compound  space group  case  functional  theoretical band gap [eV]  experiment
V-Mn compound V2Mn3  Fmmm  -  HSE06  0.00  -
Mg4Zn2Te3S3  P1  -  r²SCAN+D3(BJ)-ATM  2.46  -
TlBiF6 (thallium bismuth fluoride)  R-3m  -  r²SCAN0  4.05  -
Mo-Pt-Al compound MoPtAl2  P4/mmm  (001)-plane biaxial strain: -3%  HSEsol+SOC  0.00  -
GaAlB2P4  Amm2  on the lattice of GaAlB2As4  HSEsol  1.69  -
Mg6SSe2Te3  Pm  (100)-plane biaxial strain: +2.4%  HSE06  2.84  -
Y3Se2SF3  R32  -  DSH+SOC  2.81  -
Ni-In-Cu compound NiInCu2  I-4m2  -  r²SCAN+rVV10  0.00  -
Ba4Te3O  Pm-3m  -  mTASK  2.04  -
ZrCuIn  P63/mmc  -  HISS  0.00  -
Y4SiSeS2  P2/m  -  PBEsol  0.00  -
AgAlSeTe  Cc  -  DD-r²SCANH  2.48  -
GaAl2BAs4  P3m1  -  revTPSS  0.17  -
Sc2O2Se  P-3m1  -  HSE06  2.13  -
ordered Sn0.125Ge0.125Si0.75  P-42m  -  HSE06  0.70  -
SnSi2 (tin silicide)  I4_1/amd  (110)-plane biaxial strain: -0.8%  PBEsol  0.00  -
NaCaCdP (sodium calcium cadmium phosphide)  F-43m  -  PBEsol+D3(BJ)  0.17  -
InGaAl2O6  R-3  +1% uniaxial strain along [0001]  HISS  6.03  -
B1 AlN  -  (001)-plane biaxial strain: +0.5%  HSE06  5.92  unstrained AlN (2H, P63mc): band gap 6.2 eV (direct)
CdZn4Se4Te  R3m  at 2 GPa  PBEsol+U  0.00  -
hcp Ru  P63/mmc  -1% uniaxial strain along [1-100]  HSE06  0.00  unstrained Ru (P63/mmc): band gap 0 eV (a metal, no gap)
BaNiSn2Ge (barium nickel tin germanide)  I4mm  constrained to the SrNiSn2Ge lattice  HISS  0.00  -
Ag2O3 (silver oxide)  Fdd2  -  AM05  0.42  -
CN  Pnnm  -  DD-r²SCANH  5.64  -
CaZrPt2Sn  I-4m2  -  PBEsol  0.00  -
BaPdPO6  P312  -  r2SCAN  0.00  -
Ag2InGaTe4 (silver indium gallium telluride)  I-42m  -  PBEsol  0.00  AgGa0.5In0.5Te2 (alloy, I-42d): band gap 1.16 eV (film, 295 K, optical absorption edge)
TiNb5C3  R3  -  HSE06  0.00  -
RbCaAuS2 (rubidium calcium gold sulfide)  Cmme  -  r2SCAN  2.61  -
Ga2Al3As5  Cm  -  HSE06  2.07  -
SnO (tin oxide)  Pmn2_1  -  HSE06  2.07  SnO (P4/nmm): band gap 0.7 eV
La-Pt-Au compound La2PtAu  Amm2  -  HSE06  0.00  -